Al2HfO6Sr in #121 by MACE-MPA-0+D3(BJ) (machine-learned potential) (remark: without LO-TO splitting) => ω_max(Γ) 766 cm^-1
GaInO3 in #148, -2.4% biaxial strain in the (0001) plane by PBEsol => lattice parameter along the a axis 5.116 angstrom, c lattice constant 14.43 angstrom, density ρ 7.084 g/cc, average nearest-neighbour interatomic distance 1.966 angstrom, shortest center-to-vertex distance in the Ga coordination polyhedron 1.935 angstrom, distance from gallium to the furthest atom in its first coordination sphere 2.044 angstrom
Sc6Ni16Si7 in Fm-3m by PBE => average volume per atom 12.8 Å³/atom
PtTe4V in #10, -3% biaxial strain in the (100) plane by PBE+D3(BJ) => density of states N(E) averaged over approximately E_F ± 0.2 eV 0.495 states/eV per atom, degree of spin polarisation around E_F 37.59 %, largest single-site spin moment (m_max) 1.508 μ_B, strain energy 13.22 meV/atom, average in-plane stress (tensile positive) -2.786 GPa
GaIn2 in #139 by PBE => density of states N(E) averaged over approximately E_F ± 0.2 eV 0.395 states/eV per atom
AlAs2Ga2Sb in #8 by PET-OMat-S (machine-learned potential) => min. optical phonon freq. at Γ (imag. as negative) 64.16 cm^-1
Li2NbSbSe6 in #148 by PBEsol => computed bandgap energy 0.00 eV
simple cubic Sb, started as R-3m by vdW-DF => average volume per atom 32.3 Å³/atom [measured: volume = 31.55 Å³/atom (diffraction)]
NTa in #194 by optB88-vdW (remark: doubtful) => Fermi velocity averaged over the Fermi surface 4.728 10⁵ m/s
hexagonal FeSe in #194, -0.75% biaxial strain in the (0001) plane by revTPSS => density of states N(E) averaged over approximately E_F ± 0.2 eV 1.010 states/eV per atom, Fermi velocity averaged over the Fermi surface 3.183 10⁵ m/s, degree of spin polarisation around E_F -42.48 %, largest single-site spin moment (m_max) 2.372 μ_B
ordered Ge0.2Si0.8C in #8, +4.5% biaxial strain in the (100) plane by r2SCAN => lattice parameter along the a axis 16.32 angstrom, cell parameter along the b axis 3.215 angstrom, c lattice constant 4.670 angstrom, density ρ 3.466 g/cc, average nearest-neighbour interatomic distance 1.846 angstrom, shortest center-to-vertex distance in the Ge coordination polyhedron 1.992 angstrom
Cl3CoNa in #63, -0.8% biaxial strain in the (001) plane by MACE-MPA-0 (machine-learned potential) => average volume per atom 20.4 Å³/atom
Ba2O6PTa in #123 by MS2 => density of states N(E) averaged over approximately E_F ± 0.2 eV 0.047 states/eV per atom
A15 HgTi3 in #223 by rSCAN (remark: doubtful: it includes the strain energy of another functional's geometry) => formation energy -0.14 eV per atom
Mg2SiO4 in P-3m1, +1% uniaxial strain along [0001] by PBE+D3(BJ) => reciprocal of the direction-averaged inverse hole effective mass 3.617 m0
Br2PPb2Rb in #187, -2% biaxial strain in the (0001) plane by GW (G₀W₀@PBE) => computed min. direct gap 0.822 eV